Calculated properties

vdW-DF gives ordered In0.5Ga0.5N (space group I-42d) (biaxially strained by +1% in the (001) plane) a calculated energy gap of 0.60 eV. Measurements on In0.5Ga0.5N (alloy, wurtzite, P63mc) find a band gap of 1.75 eV (film, 295 K, optical absorption). DD-r²SCANH predicts that AgHI2 (space group I4/mcm) (in the unit cell of KHI2) has a calculated energy gap of 2.58 eV. GGA-PBEsol predicts that SrPtAl (space group P-62m) has a volume of 21.2 Å^3/atom. revTPSS predicts that Pd8SnGe (space group C2/m) (remark: doubtful: it includes the strain energy of another functional's geometry) has a formation energy from the elements of -0.27 eV per atom. GGA-PBEsol predicts that InCuPdHf (space group F-43m) (biaxially strained by +1.5% in the (110) plane) has a min. optical phonon freq. at Γ (imag. as negative) of 98.74 cm⁻¹. r2SCAN meta-GGA predicts that GaInLi2Se4 (space group I-4) (P = 3 GPa) has a unit-cell parameter a of 5.768 Å, a lattice constant c of 11.13 Å, a density of 4.613 g/cm3, an average nearest-neighbor distance of 2.429 Å, a minimum first-shell distance around In of 2.567 Å and a maximum distance from In to its first-shell neighbors of 2.567 Å. HSE06 hybrid DFT gives Y2C (yttrium hypocarbide) (space group Cmcm) (remark: doubtful: it includes the strain energy of another functional's geometry) an energy per atom referenced to the R-3m structure of 91.57 meV/atom. r2SCAN meta-GGA gives Na2HPS4 (space group Cm) a density of 1.875 g/cm3, an average nearest-neighbor distance of 2.034 Å, a unit-cell parameter a of 8.040 Å, a b-axis length of 10.22 Å, a lattice constant c of 5.823 Å and a conventional unit cell angle β of 130.3 deg. GGA-PBEsol gives CsCl2 (space group C2/m) a volume of 37.6 Å^3/atom. PET-OMat-S (machine-learned potential) predicts that Sr4N2Se (space group Cmcm) has a shear modulus (VRH average) of 25.34 GPa, an E_VRH of 64.56 GPa, a Hill-averaged Poisson ratio of 0.274, a longitudinal sound velocity v_l (polycrystalline) of 4.291 km s⁻¹, a transverse wave speed c_T in a polycrystalline solid of 2.394 km s⁻¹ and a θ_D from elastic constants of 273.0 K. PET-MAD-S 1.6 (machine-learned potential) gives LuNi2B2C (lutetium nickel borocarbide) (space group I4/mmm) (under uniaxial strain of +1.5% in the [001] direction) a volume of 10.5 Å^3/atom. PET-OMat-S (machine-learned potential) gives VW4NbC6 (space group P-6m2) a bulk elastic modulus of 342 GPa.